Sr3ScNiO6 (R-3c): theory against experiment

Lattice constant c. Calculations give 10.96 Å with PBE+U. In the lab it is 10.855 Å (powder XRD).

Lattice constant a. Calculations give 9.761 Å with PBE+U. In the lab it is 9.659 Å (powder XRD).